compound & space group & system & theory & remark & computed lowest direct band-gap energy E_dir [eV] & experiment \\
\hline
A-type Lu2O3 & P-3m1 & - & HSE06@PBE & - & 5.806 & Lu2O3 (cubic, Ia-3): band gap 5.8 eV \\
Cs2Ge2Br3I3 & Cm & - & PBE+D3(BJ) & - & 0.514 & - \\
LaYGa2O6 & P4/mmm & at 2 GPa & DFT (PBE) & - & 3.518 & - \\
In6Se5S & - & sheet, +2% uniaxial strain along a shortest lattice vector & PBE+D3(BJ) & - & 1.488 & - \\
HgBr2 & P42/nmc & - & HSE06@PBE & - & 2.392 & HgBr2 (Cmc21): band gap 3.6 eV \\
WMoS3Se & P3m1 & [0001] axis strained uniaxially by -1.2% & HSE06@PBE & - & 1.956 & - \\
stishovite (SiO2) & - & - & HSE06@PBE & - & 7.156 & optical gap 8.75 eV (single crystal, 290 K, optical absorption threshold) \\
GeS & - & two-dimensional (2D) nanosheet, both in-plane lattice constants changed by +2.4% & DFT (PBE) & doubtful: it relaxed to a cell whose proportions differ from the given one's by over 8% & 2.062 & - \\
brookite (TiO2) & - & +1.6% (010) biaxial strain, out-of-plane dimension fixed & LDA+U & - & 2.740 & unstrained TiO2 (brookite, Pbca): band gap 3.2 eV (approximate) \\
BiSeI & Pnma & - & DFT (LDA) & - & 1.371 & BiSeI (Pnma): smallest direct gap 1.39 eV (film, room-temperature photoluminescence peak) \\
Sr3P2O8 & R-3m & constrained to the Ba3P2O8 lattice & PBE0@PBE & - & 7.425 & - \\
HgCd3S4 & Cm & constrained to the HgZn3S4 lattice & HSE06@PBE & - & 1.679 & - \\
SiGe & Cm & - & PBE0@PBE & - & 1.987 & - \\
HfSnSi2O8 & P3 & pressurized to 4 GPa & HSE06@PBE & - & 5.429 & - \\
ZnHfO3 & Cm & - & DFT (PBEsol) & - & 2.774 & - \\
Sb4S3SeTe2 & - & two-dimensional (2D) nanosheet & PBE+D3(BJ) & - & 1.020 & - \\